Calculated properties

## V2WMoS8 in Pmm2
PBE+D3(BJ) results
unit-cell edge length a: 3.144 Å
lattice constant b: 11.79 Å
lattice constant c: 5.451 Å
crystal density: 5.243 g cm⁻³
average nearest-neighbour interatomic distance: 2.354 Å
distance from molybdenum to the closest atom in its first coordination shell: 2.385 Å

## thortveitite-type indium digermanate, +1.6% uniaxial strain along [100]
HSE06@PBE results
calculated bandgap energy: 3.5 eV
measured: unstrained In2Ge2O7 (C2/m): band gap 4.43 eV

## yttrium hafnate pyrochlore, +0.5% uniaxial strain along [110]
DFT (PBE) results
crystal density: 7.400 g cm⁻³
average nearest-neighbour interatomic distance: 2.127 Å
distance from yttrium to the closest atom in its first coordination shell: 2.272 Å
largest Y–ligand distance in the first coordination shell: 2.529 Å
mean strain normal to the load axis: -0.134 %

## zinc-blende AlP in F-43m, -2% biaxial strain in the (001) plane
PET-OMat-S (machine-learned potential) results
strain energy: 6.920 meV atom⁻¹
avg. in-plane stress (+ = tension): -2.662 GPa

## Pb2TeS in R-3m, -1.5% biaxial strain in the (0001) plane
DFT (r2SCAN) results
lowest ω_opt(Γ) (< 0 if imaginary): 24.82 cm⁻¹

## CGSe in P3m1
HSEsol results
calculated bandgap energy: 0.0 eV
measured: CuGaSe2 (chalcopyrite, I-42d): band gap 1.7 eV (direct)

## YScTa2O8 in P2, +1.5% biaxial strain in the (001) plane
DFT (PBE) results
remark: doubtful
directional harmonic mean hole mass ⟨1/m_h*⟩⁻¹: 2.592 mₑ

## Pt2GeSi in Pmc21, +1.5% shear strain between [100] and [001]
DFT (PBE) results
density of states within about 0.2 eV of the Fermi energy: 0.247 states/eV per atom
strain energy: 0.556 meV atom⁻¹
shear stress τ: 0.743 GPa

## IrNi4Si10 in Immm
PET-OMat-S (machine-learned potential) results
isotropic shear modulus μ (Hill approximation): 41.01 GPa
Hill-averaged Young's modulus: 113.2 GPa
polycrystalline Poisson's ratio ν (Hill average): 0.381
v_L (polycrystal): 6.115 km/s
isotropic aggregate V_S: 2.684 km/s
θ_D from elastic constants: 376.4 K

## MgZnTe2 in Pmn2_1
SevenNet-0+D3(BJ) (machine-learned potential) results
formation energy from the elements: -0.6 eV atom⁻¹

## Cu2AlGaO4 in P-3m1
DFT (PBE) results
cell volume per atom: 11 A^3/atom

## TaVN2 in Imm2
DFT (r2SCAN) results
remark: doubtful: it includes the strain energy of another functional's geometry
formation energy from the elements: -1.3 eV atom⁻¹

## palladium ditelluride in Pa-3
PET-OMAD-S (machine-learned potential) results
cell volume per atom: 24 A^3/atom
measured: PdTe2 (P-3m1): volume 23.90 Å³/atom (113 K, diffraction)

## IrPdNi2Si2Ge2 in Pm, +0.75% biaxial strain in the (001) plane
DFT (PBEsol) results
cell volume per atom: 14 A^3/atom

## PdCu2Sn in P-6m2
PET-OMat-S (machine-learned potential) results
C11: 97.24 GPa
C12: 128.0 GPa
C13: 81.67 GPa
C33: 148.1 GPa
C44: 28.47 GPa

## Ni3AgCu2Sn2 in Cmmm
DFT (PBE) results
cell volume per atom: 14 A^3/atom